Computed values

LDA gives PtAl4 (C2/m) (at 10 GPa) a volume per atom of 14.0 Å³ per atom.
In experiments on unstrained Te (P3121), the volume is 33.94 Å³/atom (diffraction). PBE+D3 gives trigonal Te (P3121) (+2% uniaxial strain along [11-20]) a volume per atom of 34.1 Å³ per atom.
EAM (force field) predicts that WMo7 (P2/m) (+2.4% (100) biaxial strain) has a volume per atom of 16.1 Å³ per atom.
In the lab, LuTaO4 (P2/c) shows a volume of 11.92 Å³/atom (diffraction). GGA-PBE gives LuTaO4 (P-4m2) a volume per atom of 11.2 Å³ per atom.
SevenNet-0 (machine-learned potential) gives Hf2ZrNbN4 (P2/m) (-1.2% (001) biaxial strain) a volume per atom of 11.6 Å³ per atom.
GGA-PBE predicts that BaNi2GeSn (I4mm) ([110] axis strained uniaxially by +3%) has a volume per atom of 22.4 Å³ per atom.
Experimentally, GaAs (F-43m) at ambient pressure has a volume of 22.59 Å³/atom (diffraction). r²SCAN gives SC16 gallium arsenide (pressure: 6 GPa) a volume per atom of 19.6 Å³ per atom.
MACE-MPA-0 (machine-learned potential) predicts that CdCo2SiO6 (P-3m1) (remark: doubtful: it relaxed to a cell whose proportions differ from the given one's by over 8%) has a volume per atom of 11.1 Å³ per atom.
r²SCAN predicts that InBSb2 (R3m) (pressure: 3 GPa) has a volume per atom of 25.0 Å³ per atom.
Experiment gives CdS (F-43m) a volume of 24.81 Å³/atom (diffraction). PBE+D3 gives zinc-blende cadmium sulfide (F-43m) a volume per atom of 25.3 Å³ per atom.
When BiPO4 (P21/m) is measured, the volume is 13.44 Å³/atom (diffraction). PET-MAD-S 1.6 (machine-learned potential) gives bismuth phosphate (Cmmm) a volume per atom of 11.6 Å³ per atom.
PET-MAD-S 1.6 (machine-learned potential) gives KAu3S2 (C2/m) a volume per atom of 26.7 Å³ per atom.
GGA-PBE predicts that MgSnAs2 (R3m) ([0001] axis strained uniaxially by +3%) has a volume per atom of 29.2 Å³ per atom.
GGA-PBE predicts that Ta2AsP (Imm2) ([010] axis strained uniaxially by +0.5%) has a volume per atom of 16.8 Å³ per atom.
r²SCAN gives Hg3Sb (Fm-3m) a volume per atom of 25.6 Å³ per atom.
PET-OMat-S (machine-learned potential) predicts that AuCrTe2 (P-3m1) (-2% (11-20) biaxial strain) has a volume per atom of 23.4 Å³ per atom.
GGA-PBE gives Mg2SnGeO6 (R3) a volume per atom of 10.8 Å³ per atom.
PW91 predicts that Ag3Pt (Pm-3m) (+0.75% biaxial strain in the (001) plane) has a volume per atom of 17.2 Å³ per atom.
PET-OMAD-S (machine-learned potential) gives Cu6SbAsS8 (Pm) (-1.2% biaxial strain in the (100) plane) a volume per atom of 18.1 Å³ per atom.
GGA-PBE gives Sc2AlN3 (Immm) a volume per atom of 10.6 Å³ per atom.
Experimentally, RuS2 (Pa-3) has a volume of 14.72 Å³/atom (diffraction). PET-OMat-S (machine-learned potential) predicts that pyrite-type ruthenium disulfide has a volume per atom of 15.0 Å³ per atom.
PBE+D3(BJ) gives WVS2Te2 (P3m1) (+3% biaxial strain in the (0001) plane) a volume per atom of 21.1 Å³ per atom.
MACE-MPA-0 (machine-learned potential) gives HfZr2VN4 (P4mm) (-1% (001) biaxial strain) a volume per atom of 11.3 Å³ per atom.
PBE+D3(BJ) gives Ca3SiGe5 (R3) a volume per atom of 22.7 Å³ per atom.
GGA-PBE gives InCuO (Cmme) a volume per atom of 18.8 Å³ per atom.
LDA gives Ga2AsCl (Pmn2_1) a volume per atom of 20.4 Å³ per atom.
GGA-PBEsol gives In6PN5 (P31m) a volume per atom of 16.8 Å³ per atom.
GGA-PBE gives HfTiNbN3 (P3m1) a volume per atom of 10.7 Å³ per atom.
GFN1-xTB (tight binding) gives CuPt-ordered InGaP2 (R3m) a volume per atom of 24.1 Å³ per atom.
GGA-PBE predicts that PbAl2TiO6 (P4/mmm) (at 5 GPa) has a volume per atom of 10.0 Å³ per atom.
As measured, unstrained BaTiO3 (P4mm) has a volume of 12.85 Å³/atom (diffraction). GGA-PBEsol predicts that tetragonal barium titanate (P4mm) (+1% (110) biaxial strain) has a volume per atom of 12.9 Å³ per atom.
MACE-MPA-0 (machine-learned potential) predicts that Zn4SnSiO8 (I-4) has a volume per atom of 12.9 Å³ per atom.